Calculated properties

Sn2CSe6 (C222) by SevenNet-l3i5 (machine-learned potential) (remark: doubtful: it relaxed to a cell whose proportions differ from the given one's by over 8%) -> volume per atom 36.6 Å³/atom
NiTa3Si4 (Pm) by PET-OMat-S (machine-learned potential) -> ΔE_f -0.33 eV per atom
AlGaP2 (P3m1) by LDA -> volume per atom 19.8 Å³/atom
NbTaP2 (P-6) by r2SCAN+rVV10+SOC -> calculated bandgap energy 0.00 eV
ZnCdO2 (R3m), (11-20)-plane biaxial strain: +0.5% by PBE -> volume per atom 14.7 Å³/atom
Al2PAs (P3m1) by PBEsol -> a 3.931 Å, lattice constant c 6.459 Å, volumetric mass density 3.071 g/cm3, mean nearest-neighbour (NN) spacing 2.394 Å
Au2O3Cl (R-3m) by SevenNet-0 (machine-learned potential) -> min. optical phonon freq. at Γ (imag. as negative) 49.18 cm^-1
Au6YLu (R-3m) by MACE-MPA-0 (machine-learned potential) -> ΔE_f -0.67 eV per atom
GaInN2 (P3m1), uniaxial strain ∥ [0001]: +2.4%, transverse dimensions constant by LDA -> calculated E_g^dir 0.167 eV; vs lab value: In0.5Ga0.5N (alloy, wurtzite, P63mc): band gap 1.75 eV (film, 295 K, optical absorption)
In2GaN3 (P3m1) by PBEsol -> volume per atom 14.4 Å³/atom
Ni9La2Si6 (P6/mmm) by PBE -> a 5.307 Å, lattice constant c 10.61 Å
NiMnSe2 (R3m), in the unit cell of MnNiTe2 by rev-vdW-DF2 -> mean nearest-neighbour (NN) spacing 2.353 Å, average Se-site bond length (4 nearest neighbors) 2.419 Å
CoLiF4 (P21/c) by PBE+U -> volume per atom 11.1 Å³/atom; vs lab value: volume 10.61 Å³/atom (diffraction)
14H-silicon carbide (P3m1), (10-10)-plane biaxial strain: -3% by HSE06@PBE -> calculated bandgap energy 2.48 eV; vs lab value: unstrained SiC (phase not stated): band gap 2.86 eV (298 K, one of two polymorphs)
CuInSTe (I212121) by PET-OMat-S (machine-learned potential) -> ΔE_f -0.35 eV per atom
InBN2 (P3m1) by PBEsol (remark: doubtful) -> mean high-frequency relative permittivity 7.931
ScInSTe2, sheet, isotropic in-plane strain of +1% by LAK (remark: doubtful) -> E_vac − E_CBM 4.63 eV
delafossite LaCuO2 (R-3m) by LDA -> volume per atom 17.5 Å³/atom; vs lab value: volume 18.10 Å³/atom (diffraction)
SnSiO4 (Cmmm), +1% biaxial strain in the (001) plane by PBEsol -> min. optical phonon freq. at Γ (imag. as negative) 141.3 cm^-1, mean high-frequency relative permittivity 4.121, n_∞ (orientational average) 2.030
Ga2CaSrH2F8 (I4/mmm), (100)-plane biaxial strain: +1% by PET-OMat-S (machine-learned potential) -> volume per atom 14.1 Å³/atom
HgBaF4 (R-3m), in the unit cell of BaCdF4 by PBEsol -> mean nearest-neighbour (NN) spacing 2.414 Å, average Hg-site bond length (8 nearest neighbors) 2.436 Å
1T-hafnium disulfide, (0001)-plane biaxial strain: -1.5% by LDA -> volume per atom 20.2 Å³/atom
GaP (F-43m), on the lattice of InP by MACE-MPA-0 (machine-learned potential) -> B_0 17 GPa; vs lab value: unstrained GaP (zinc blende, F-43m): bulk modulus 87.5 GPa (single crystal, single-crystal XRD in diamond anvil cell)
LaScHf2O7 (C2/c), C2 order with 33% unlike pairs by revPBE (remark: doubtful: it includes the strain energy of another functional's geometry) -> energy per atom referenced to the C2-ordered phase with 100% unlike pairs 31.28 meV atom⁻¹
MoWO6 (P4cc), +1.5% uniaxial deformation along [001] by PBEsol (remark: doubtful) -> electron effective mass m* 0.25 m_0
Nb5Ta3N8 (P3m1), +1.5% uniaxial deformation along [0001] by PBE -> electronic DOS in a window of about ±0.4 eV centered on the Fermi energy 0.094 states/eV per atom
HfZrS4 (P2/m), +2% biaxial strain in the (100) plane by PBE+D3(BJ) -> a 5.696 Å, unit-cell edge length b 3.694 Å, lattice constant c 6.394 Å, volumetric mass density 4.911 g/cm3, mean nearest-neighbour (NN) spacing 2.557 Å, smallest first-neighbour distance of hafnium 2.553 Å
NiGeS2 (P-3m1), in the unit cell of NiPtS2 by LAK -> electronic DOS in a window of about ±0.2 eV centered on the Fermi energy 0.574 states/eV per atom, average Fermi velocity 4.347 10⁵ m/s
Zn5La (P6/mmm), (0001)-plane biaxial strain: -0.8% by PBEsol -> calculated bandgap energy 0.00 eV
Ge3Si7 (Cm), -1.2% uniaxial strain along [100] by LAK -> calculated bandgap energy 0.91 eV; vs lab value: Si0.70Ge0.30 (alloy, amorphous): optical gap 1.5 eV (film, hydrogenated amorphous alloy)
wurtzite boron arsenide (P63mc), biaxially strained by +2% in the (0001) plane, cell otherwise fixed by PBE -> calculated E_g^dir 1.607 eV; vs lab value: unstrained BAs (F-43m): smallest direct gap 4.12 eV (298 K, ellipsometry)
Zn2SeTe (P3m1) by PBE -> ΔE_f -0.55 eV per atom